Computed values

PET-MAD-S 1.6 (machine-learned potential) predicts that Cd2V2O7 (C2/m) (-1.2% biaxial strain in the (001) plane) has a mean atomic volume of 14 Å3/atom. As measured, unstrained Cd2V2O7 (P-1) has a volume of 12.79 Å³/atom (296 K, diffraction).
DFT (r2SCAN) predicts that 2H-elemental silicon has a mean atomic volume of 20 Å3/atom. Measurements on Si (Fd-3m) find a volume of 20.02 Å³/atom (298 K, diffraction).
SevenNet-0 (machine-learned potential) gives monoclinic ordered AlP₀.₂₅As₀.₇₅ (Cm, no. 8) a mean atomic volume of 23 Å3/atom.
DFT (PBE) gives rhombohedral Cr₂Ti₄HfN₇ (R3m, no. 160) a mean atomic volume of 10 Å3/atom.
DFT (PBEsol) predicts that trigonal Zn₅CdS₆ (P3m1, no. 156) has a mean atomic volume of 20 Å3/atom.
PBE+D3(BJ) gives trigonal GeSi₃C₃Sn (P3m1, no. 156) (under uniaxial strain of +1.6% in the [112̄0] direction) a mean atomic volume of 14 Å3/atom.
DFT (PBEsol) predicts that trigonal ordered In₀.₅Sc₀.₅N (P3m1, no. 156) has a mean atomic volume of 15 Å3/atom.
MACE-MPA-0 (machine-learned potential) gives trigonal Nb₃Hf₃C₄ (P3m1, no. 156) (P = 8 GPa) a mean atomic volume of 14 Å3/atom.